At the r2SCAN level, CuLiS8Ti4 (F-43m) (remark: doubtful: it includes the strain energy of another functional's geometry) shows a formation energy of -1.49 eV per atom.
At the LDA level, Os2FeSn (Fm-3m) (remark: doubtful: it includes the strain energy of another functional's geometry) shows a formation energy of 0.47 eV per atom.
According to SevenNet-l3i5 (machine-learned potential), SnSi5 (P3m1) has a V/N of 22.7 Å^3/atom.
According to PBE, KMnP (P4/nmm) (remark: not the ground state) has a V/N of 25.6 Å^3/atom. In the lab, it shows a volume of 23.36 Å³/atom (diffraction).
At the SevenNet-0 (machine-learned potential) level, TiSnGe2O8 (Cmmm) shows a G_VRH of 102.5 GPa, a polycrystalline Young's modulus (Hill) of 260.5 GPa, a Voigt-Reuss-Hill Poisson ratio ν_VRH of 0.272, a longitudinal sound velocity vl (polycrystalline) of 7.568 km/s, a speed of sound (shear waves, polycrystal) of 4.238 km/s and a θD from elastic constants of 637.9 K.
According to PET-OMAD-S (machine-learned potential), ZrSn5N8 (F-43m) (remark: without LO-TO splitting) has a highest-frequency Γ mode without LO–TO splitting of 775 1/cm.
According to SevenNet-0 (machine-learned potential), TlAuBi2 (P4/mmm) (remark: doubtful: it relaxed to a cell whose proportions differ from the given one's by over 8%) has an elastic stiffness c11 of 57.22 GPa, an elastic stiffness c12 of 53.46 GPa, an elastic stiffness c13 of 36.10 GPa, an elastic stiffness c33 of 37.54 GPa and an elastic stiffness c44 of -2.52 GPa.
At the PBE+D3 level, MgCdZn2Te4 (Pm) (-2.25% biaxial strain in the (001) plane, other dimensions held) shows a calculated electronic band gap of 1.40 eV.
According to SevenNet-l3i5 (machine-learned potential), GeO4Ti (Cmmm) has a V/N of 10.2 Å^3/atom.
According to GW (G0W0 from PBE), AlInO3 (R3m) (under biaxial strain of -3% in the (11-20) plane) has a calculated electronic band gap of 4.05 eV.
According to r2SCAN, half-Heusler PtSnTi (+3% (001) biaxial strain, out-of-plane dimension fixed) has a calculated electronic band gap of 0.85 eV.
At the PBEsol level, spinel CdCr2Se4 (Fd-3m) shows a ρ_calc of 5.812 g/cm³, an average nearest-neighbor distance of 2.527 angstrom, a unit-cell parameter a of 10.68 angstrom and an average distance from the Se site to its 4 nearest neighbors of 2.536 angstrom. As measured, it has a density of 5.68 g/cm³ (spinel) and a = 10.755 Å (spinel).
At the HSE06@PBE level, HgS2Se2Zn3 (Cm) (uniaxial strain ε = -0.75% along [100]) shows a calculated minimum direct band gap of 1.427 eV.
According to r2SCAN, cubic O2Zr (under 6 GPa) (remark: without LO-TO splitting) has a highest-frequency Γ mode without LO–TO splitting of 593 1/cm. Experimentally, O2Zr (monoclinic, P21/c) at ambient pressure has a highest zone-centre phonon of 757 cm⁻¹ (highest Raman-active mode, Raman spectroscopy).
According to PBEsol, As4CaMgZn4 (P2/m) (under biaxial strain of -1.2% in the (001) plane) (remark: without LO-TO splitting) has a highest-frequency Γ mode without LO–TO splitting of 237 1/cm.
At the PBE+D3 level, cubic Ag2O (Pn-3m) shows a V/N of 18.7 Å^3/atom. When it is measured, the volume is 17.50 Å³/atom (diffraction).
According to PET-MAD-S 1.6 (machine-learned potential), InGaY2N4 (I-4) (at 10 GPa) has a V/N of 14.7 Å^3/atom.
According to PET-OMAD-S (machine-learned potential), BaO6PbSnTi (F-43m) (uniaxially strained by +2.4% along [001], zero transverse strain) has an energy relative to the unstrained structure of 6.021 meV per atom and a stress along the uniaxial loading direction (positive for tension) of 5.932 GPa.
At the vdW-DF-C09 level, KLaS4Si (P2_1/m) (under biaxial strain of +1.2% in the (001) plane) (remark: doubtful) shows a harmonic mean of the directional hole effective masses of 0.625 m0.
At the GW (G0W0 from PBE) level, wurtzite GaAs (P63mc) shows a calculated minimum direct band gap of 1.179 eV. As measured, GaAs (zincblende, F-43m) has a band gap of 1.43 eV.
At the PBEsol level, Bi2FeO6Ru (C2/m) shows an average distance from the Ru site to its 6 nearest neighbors of 1.966 angstrom.
At the r2SCAN level, η-AuSn4 (Ccce) (under biaxial strain of +0.5% in the (001) plane) shows a maximum first-shell bond length around tin of 3.077 angstrom and a lattice strain Δd/d0 of the (001) planes of -0.428 %.
According to r2SCAN, TiTaCo3Al3 (R-3m) has a N(E) within ~0.2 eV of EF of 0.485 states/eV per atom.
According to MEAM (force field), CoCu (P-6m2) (under biaxial strain of -1.6% in the (10-10) plane) has an energy relative to the unstrained structure of 5.595 meV per atom and an avg. in-plane stress (+ = tension) of -4.936 GPa.